DFT results

| Formula | Space group | System | Functional | Remark | Average volume per atom [Å3/atom] | expt. |
|---|---|---|---|---|---|---|
| Hf<sub>6</sub>C<sub>2</sub>O | #162 | - | HISS | - | 15.8 | - |
| Zr3As2O3 | Cmcm | - | r2SCAN+D3(BJ)-ATM | - | 18.3 | - |
| K<sub>4</sub>CdAsP | #160 | - | PET-OMAD-S (machine-learned potential) | - | 36.2 | - |
| Nb<sub>2</sub>Zn | #129 | - | MACE-MPA-0 (machine-learned potential) | - | 17.3 | - |
| NiCuSb<sub>2</sub> | #164 | (11-20) in-plane biaxial strain of +1% | HSEsol | - | 17.9 | unstrained NiCuSb2 (P-3m1): volume = 18.26 Å³/atom (diffraction) |
| VFePt<sub>2</sub> | #123 | - | r2SCAN+rVV10 | doubtful | 14.0 | - |
| InYCu<sub>4</sub> | #216 | - | MACE-MPA-0 (machine-learned potential) | - | 15.9 | - |
| ZrNi<sub>4</sub>Zn | #216 | - | LDA | - | 12.0 | - |
| SrAgO<sub>2</sub> | #123 | uniaxial strain ∥ [001]: +1.6% | GGA-PBEsol | - | 14.7 | - |
| cubic Na<sub>3</sub>Sb | - | - | TPSS | - | 26.6 | Na3Sb (P63/mmc): volume = 29.48 Å³/atom (diffraction) |
| ordered Si<sub>0.5</sub>Ge<sub>0.25</sub>Sn<sub>0.25</sub> | #42 | P = 1 GPa | r²SCAN | - | 25.0 | - |
| CSi<sub>7</sub> | #38 | - | GGA-PBEsol | - | 17.3 | - |
| W2Nb | Cmmm | - | r²SCAN | - | 16.5 | - |
| Ir5InAl4 | P4/mmm | - | r²SCAN | - | 14.1 | - |
| Cs<sub>2</sub>RbAgF<sub>4</sub> | #71 | - | vdW-DF3-opt2 | - | 22.5 | - |
| SbPO4 | Cmcm | - | r²SCAN | - | 13.7 | - |